{"formula": "Na2LiTlI4", "sg": "Cmmm", "case": "biaxial ε∥ = +1%, (010) plane", "xc": "LDA", "computed min. direct gap [eV]": 3.050}
{"formula": "Sn4S2Se5Te", "sg": "P3m1", "xc": "LDA", "DOS near EF (about ±0.4 eV) [states/eV per atom]": 0.202}
{"formula": "YW2B6", "sg": "P6/mmm", "xc": "r2SCAN", "volume [Å3/atom]": 9.6}
{"formula": "SnSeS", "sg": "I212121", "xc": "HSE12s", "computed band gap Eg [eV]": 2.60, "measured": "SnSeS (alloy, P-3m1): band gap = 1.59 eV (nanostructure, diffuse reflectance)"}
{"formula": "LiScPtSn", "sg": "F-43m", "xc": "MACE-MPA-0 (machine-learned potential)", "bulk modulus B [GPa]": 112}
{"formula": "Mg2Al2Te4Se", "sg": "P-3m1", "case": "ε_[1-100] = -0.5%, uniaxial", "xc": "PET-OMAD-S+D3(BJ) (machine-learned potential)", "ΔE vs. the undeformed cell [meV per atom]": 0.124, "uniaxial stress σ (positive in tension) [GPa]": -0.289}
{"formula": "ZrIrP", "sg": "F-43m", "xc": "LDA", "enthalpy of formation [eV/atom]": -1.00}
{"formula": "Pt2CdCu", "sg": "P4mm", "xc": "r2SCAN-L", "volume [Å3/atom]": 15.7}
{"formula": "HfTa2Nb3N6", "sg": "P-6m2", "xc": "PBEsol", "remark": "without LO-TO splitting", "top zone-centre optical mode [cm-1]": 663}
{"formula": "Ca2LaTaSe6", "sg": "R-3", "xc": "TPSSh", "computed band gap Eg [eV]": 1.30}
{"formula": "MgPd2Ga", "sg": "P4/mmm", "xc": "PBEsol", "stiffness matrix element C13 [GPa]": 128.6, "stiffness matrix element C33 [GPa]": 148.0, "stiffness matrix element C44 [GPa]": 70.69, "Voigt-Reuss-Hill Poisson ratio ν_VRH": 0.368, "isotropic aggregate VP [km/s]": 4.671, "polycrystalline transverse sound velocity [km/s]": 2.134}
{"formula": "BSeCl", "sg": "Amm2", "xc": "EV93", "computed min. direct gap [eV]": 2.124}